{"compound": "Mg3Cd2ZnS6 (magnesium cadmium zinc sulfide)", "space_group": "P-4m2, no. 115", "method": "HSE", "mean atomic volume [Å³/atom]": 23}
{"compound": "Na4SrTe2F2", "space_group": "P4/mmm, no. 123", "method": "r2SCAN+D3(BJ)", "mean atomic volume [Å³/atom]": 30}
{"compound": "Cr2TaMoC4 (chromium tantalum molybdenum carbide)", "space_group": "Pmm2, no. 25", "system": "Pmm2 order with 44% unlike pairs", "method": "PET-OMat-S (machine-learned potential)", "mean atomic volume [Å³/atom]": 10}
{"compound": "intermetallic Mn2Pt3Ni3", "space_group": "Cm, no. 8", "method": "r²SCAN", "remark": "not the ground state", "mean atomic volume [Å³/atom]": 13}
{"compound": "intermetallic Ca8CoNi3", "space_group": "Pm, no. 6", "method": "GGA-PBEsol", "mean atomic volume [Å³/atom]": 28}
{"compound": "PtS", "space_group": "P42/mmc", "system": "-0.75% biaxial strain in the (001) plane", "method": "PET-OMAD-S (machine-learned potential)", "mean atomic volume [Å³/atom]": 18, "expt.": "unstrained PtS (P42/mmc): volume = 18.36 Å³/atom (diffraction)"}
{"compound": "Cr8Al", "space_group": "I4/mmm", "system": "-1% uniaxial strain along [001]", "method": "GGA-PBEsol", "mean atomic volume [Å³/atom]": 11}
{"compound": "C10H8I2N2Pt", "space_group": "C2/c, no. 15", "system": "at 6 GPa", "method": "r2SCAN+D3(BJ)", "mean atomic volume [Å³/atom]": 10, "expt.": "C10H8I2N2Pt (C2/c) at ambient pressure: volume = 13.24 Å³/atom (295 K, diffraction)"}
{"compound": "CuWO3F2", "space_group": "P2_1/m, no. 11", "method": "r²SCAN", "mean atomic volume [Å³/atom]": 13}
{"compound": "CSe2", "space_group": "Cmce, no. 64", "system": "at 1 GPa", "method": "DFT-LDA", "mean atomic volume [Å³/atom]": 23}
{"compound": "BaSrSnS4", "space_group": "I4mm", "method": "GGA-PBEsol", "mean atomic volume [Å³/atom]": 26}
{"compound": "SbInPAs", "space_group": "R3m", "system": "at 4 GPa", "method": "r2SCAN+rVV10", "mean atomic volume [Å³/atom]": 27}